Compound	Symmetry	expt.	Method	Bulk modulus [GPa]
ternary skutterudite Rh2Ge3Se3	R-3	-	r²SCAN+rVV10	115
KAgS	Pnma	-	r2SCAN	16
Ba2Pd10H	Cmm2	-	r2SCAN	108
GdCoSi	P4/nmm	-	r2SCAN	92
AgCdInSe3	Cm	-	r²SCAN+rVV10	53
LiCu6Zn3	P21/m	-	r2SCAN	118
ordered Sr0.25Ca0.75O	Pm-3m	-	r2SCAN	110
Ca2CrNbO6	P21/c	-	r²SCAN+U	182
K2ZnBr4	P21/m	-	r²SCAN+rVV10	14
Mg3Te2Se	Cc	-	r²SCAN+rVV10	42
Sc8C3N	R-3m	-	r2SCAN	94
ordered AgTe0.5Se0.5	Cm	-	r²SCAN+rVV10	50
Ca3Zn2P4	C2/m	-	r2SCAN	65
CaSn2O3	Pnma	-	r2SCAN	44
ilmenite magnesium titanate	-	bulk modulus 161 GPa (single crystal, high-pressure single-crystal X-ray diffraction)	r²SCAN+U	179
YIn2Te4	R-3m	-	r2SCAN	24
CuAu8	I4/mmm	-	r2SCAN	155
Sm3Fe2Ge7	Cmmm	-	r2SCAN	89
Na4NpO5	I4/m	-	r²SCAN+U	56
defect chalcopyrite zinc gallium selenide	-	ZnGa2Se4 (defect stannite, I-42m): bulk modulus 47 GPa (powder, 300 K, high-pressure X-ray diffraction)	r2SCAN	44
Sr5Bi3	P63/mcm	-	r2SCAN	30
Na6Sn2Se7	C2/c	-	r²SCAN+rVV10	23
NaAg2CuTe2	R3m	-	r2SCAN	35
AgNb2Se4	Pnma	-	r2SCAN	56
Sc2Ti3Ge4	Pnma	-	r2SCAN	116
RbLuSe2	R-3m	-	r2SCAN	41
TbIG (terbium iron garnet)	-	-	r²SCAN+U	168
SrHf(BO3)2	R-3	-	r2SCAN	112
SmRh3Ge2	Imma	-	r2SCAN	167
Ba2CuO2I	P21/m	-	r²SCAN+rVV10	33
SrLaPtAs2	C2/m	-	r2SCAN	68
Ca8Mn15SnSb16	Cm	-	r²SCAN+rVV10	47